{"formula": "Hf₃Cu", "sg": "P4/mmm", "xc": "GGA-PBEsol", "elastic stiffness c13 [GPa]": 102.3, "elastic stiffness c33 [GPa]": 167.6, "elastic stiffness c44 [GPa]": 66.07, "Poisson's ratio (Voigt–Reuss–Hill average)": 0.310, "polycrystalline longitudinal elastic wave velocity vl [km/s]": 3.855, "polycrystalline shear wave velocity [km/s]": 2.021}
{"formula": "NiWO₄", "sg": "P2/c", "xc": "optPBE-vdW", "remark": "not the ground state", "largest atomic spin magnetic moment [μB]": 1.548, "experiment": "ordered moment 2.25 μB (for Ni, by neutron diffraction, on a single crystal)"}
{"formula": "RuRh₂ (001)", "sg": "I4/mmm", "case": "5.7 Å film", "xc": "GGA-PBEsol", "γ_surf [J m-2]": 2.65}
{"formula": "In₆GaSn₂", "sg": "C2/m", "case": "neutral Ga_Sn center, 27-atom cell", "xc": "r²SCAN", "density of states within about 0.4 eV of the Fermi energy [states/eV per atom]": 0.442}
{"formula": "La₂AgAu₃Sn₄", "sg": "P-4m2", "case": "neutral V_La center, 30-atom cell", "xc": "r²SCAN", "average displacement of first-nearest-neighbor atoms away from the defect site [Å]": 0.006, "max. displacement of host atoms [Å]": 0.180}
{"formula": "Ag₂Cu₃Al₂", "sg": "P3m1", "case": "In_Al center (site 3 of 4), 6.25% In", "xc": "r²SCAN", "unit-cell edge length a [Å]": 2.802, "c lattice constant [Å]": 29.74, "average distance from the dopant site to its 12 nearest neighbors [Å]": 2.740, "change in cell volume per atom [%]": 1.005}
{"formula": "Y₆SiAs₂Se₃", "sg": "C2/m", "case": "neutral V_As center, 36-atom cell, from the pure elements", "xc": "r²SCAN", "E_form [eV]": 4.35}
{"formula": "PdAl₅", "sg": "I4/mcm", "case": "Ni_Pd center, 1 in 8", "xc": "GGA-PBEsol", "ΔE_sub [eV]": 0.44}
{"formula": "MoVS₃Se", "sg": "Pmm2", "case": "neutral Cuᵢ center, 24-atom cell", "xc": "vdW-DF3-opt1", "density of states within about 0.4 eV of the Fermi energy [states/eV per atom]": 0.448}
{"formula": "TiIn₇As₅Sb₃", "sg": "Cm", "case": "middle pair", "xc": "r²SCAN", "remark": "doubtful: the cells may differ in a second way, such as a distortion that only some of them made, so their differences needn't come from the stated change", "E_int of the pair (< 0 for attraction) [eV]": 0.235}
{"formula": "BaSr₂AlO₄F", "sg": "I4/mcm", "xc": "SCAN+rVV10", "calculated largest eigenvalue gap in the neighborhood of the Fermi level [eV]": 5.114, "calculated energy gap between occupied and unoccupied states [eV]": 5.114}
{"formula": "Cd₃Zn₂S₃Te₂", "sg": "Cm", "xc": "r²SCAN+D3(BJ)-ATM+SOC", "me* [m_e]": 0.13}
{"formula": "RbSiH₃ (001)", "sg": "P2₁/m", "case": "13.2 Å film", "xc": "r²SCAN", "ionization potential (IP) [eV]": 4.48}
{"formula": "Ga₅As₃Te₃", "sg": "Pmm2", "case": "neutral V_Ga center (next to 3 As and 1 Te), 66-atom cell", "xc": "r²SCAN", "density of states within about 0.4 eV of the Fermi energy [states/eV per atom]": 0.100}
{"formula": "Rb₂CuTaSe₄", "sg": "Fddd", "xc": "GGA-PBEsol", "volume per atom [Å³/atom]": 30.1, "experiment": "volume 31.01 Å³/atom (diffraction)"}
{"formula": "La₂NiGaSi₂ (100)", "sg": "Imm2", "case": "8.3 Å film", "xc": "AM05", "workfunction [eV]": 2.85}
{"formula": "Pt₉ZnSn₂", "sg": "P4/mmm", "xc": "HSE", "density of states within about 0.4 eV of the Fermi energy [states/eV per atom]": 0.435}
{"formula": "CaTaNbRu₃", "sg": "I4/mmm", "xc": "r²SCAN+SOC", "density of states within about 0.4 eV of the Fermi energy [states/eV per atom]": 0.557, "formation energy referenced to the P4/mmm phases of CaNb₂Ru₃ and CaTa₂Ru₃ [meV per atom]": 1.308}
{"formula": "YSc4Pd5", "sg": "P4/mmm", "case": "(101) surface, 9.8 Å film", "xc": "HSE", "calculated Eg [eV]": 0.00}
{"formula": "ordered Ga₀.₅Al₀.₅Bi", "sg": "R3m", "case": "neutral Hᵢ center, 28-atom cell, from the pure elements", "xc": "GGA-PBEsol", "remark": "doubtful", "E_form [eV]": 0.98}
{"formula": "ordered Cs₀.₄Li₀.₆Br", "sg": "C2/m", "xc": "GGA-PBEsol", "calculated Eg^dir [eV]": 4.375}
{"formula": "Zr₃NbC₂N₂", "sg": "R-3m", "case": "Mo_Nb center, 1 in 4", "xc": "r²SCAN", "density of states within about 0.4 eV of the Fermi energy [states/eV per atom]": 0.302}
{"formula": "TaSSe", "sg": "R3m", "case": "atomically thin sheet, 4 layers", "xc": "r²SCAN+D3(BJ)", "mean nearest-neighbour distance [Å]": 2.509, "vertical distance between the top and bottom atoms [Å]": 22.09, "mean interlayer spacing ⟨d⟩ [Å]": 6.294}
{"formula": "RuCo₂CuAl₄", "sg": "C2/m", "case": "Ir_Co center, 1 in 8", "xc": "AM05", "density of states within about 0.4 eV of the Fermi energy [states/eV per atom]": 0.406}